Cd2ZnS2Se in Imm2, -2.4% biaxial strain in the (010) plane; PBE; V/N 24.5 Å^3/atom
TiNbAlC in P-6m2, +3% uniaxial strain along [0001]; PBEsol; computed bandgap 0.00 eV
cubic strontium nickel tungstate in Fm3̄m, No. 225; PBEsol; lattice parameter along the a axis 7.840 angstrom; mass density 7.082 g/cm3; average distance from each atom to its closest neighbor 2.095 angstrom; distance from strontium to the closest atom in its first coordination shell 2.772 angstrom; maximum distance from Sr to its first-shell neighbors 2.772 angstrom; vs lab value: Sr2NiWO6 (tetragonal double perovskite, I4/m): density 6.97 g/cm³ (powder, nanostructure, 292 K, X-ray density, nanocrystalline, 49 nm crystallites, XRD Rietveld refinement)
orthorhombic MoS₆Se₂W₃ in Imm2, No. 44; LDA; V/N 17.7 Å^3/atom
rhombohedral dititanium carbide in R3̄m, No. 166; PET-OMat-S (machine-learned potential); lowest zone-center optical phonon frequency (negative if imaginary) 254.2 cm^-1
GeSiO4 in Cmmm, -1.2% uniaxial strain along [001]; HSE06@PBE; computed Eg^dir 5.179 eV
trigonal magnesium germanium nitride in P3m1, No. 156, under an applied pressure of 6 GPa; WC; computed Eg^dir 0.332 eV; vs lab value: MgGeN2 (Pna21): band gap 4.28 eV (film, optical transmittance)
SSeW, free-standing 2D crystal, biaxial in-plane strain ε = -1.5%; PBEsol (remark: doubtful); E_vac − E_VBM 5.77 eV
tetragonal Ba₂O₆SnTi in P4mm, No. 99; LDA; V/N 13.1 Å^3/atom
HfZr2Ta2N5 in R-3m; PBEsol; density of electronic states g(E) within roughly 0.2 eV on either side of the Fermi level 0.343 states/eV per atom
bcc elemental iron in Im3̄m, No. 229; MS2; density of electronic states g(E) within roughly 0.2 eV on either side of the Fermi level 0.805 states/eV per atom; mean carrier speed at the Fermi energy 4.842 10⁵ m/s; spin polarization near the Fermi level 43.68 %; largest on-site spin moment 2.095 Bohr magnetons; vs lab value: ordered moment 2.2 μB (for Fe, polarized neutron diffraction)
hexagonal Mo₃ReS₈ in P6̄m2, No. 187; LDA; net magnetic moment μ 0.00 μ_B/atom
tetragonal F₆HgV in P4₂/mcm, No. 132; PBE+U; net magnetic moment μ 0.12 μ_B/atom
hexagonal ordered Hf₀.₅Zr₀.₅N in P6̄m2, No. 187; PBEsol; mass density 10.40 g/cm3; average distance from each atom to its closest neighbor 2.285 angstrom; lattice parameter along the a axis 3.084 angstrom; unit cell dimension c 5.772 angstrom; mean Zr-site bond distance (CN = 6) 2.307 angstrom
wurtzite CuCl in P63mc, +1% uniaxial strain along [1-100]; PET-OMat-S+D3(BJ) (machine-learned potential); lowest zone-center optical phonon frequency (negative if imaginary) 26.62 cm^-1
orthorhombic ordered Ta₀.₅Nb₀.₅O₂ in Cmmm, No. 65; PET-OMat-S (machine-learned potential) (remark: without LO-TO splitting); highest phonon wavenumber at q = 0 (without LO–TO splitting) 666 cm^-1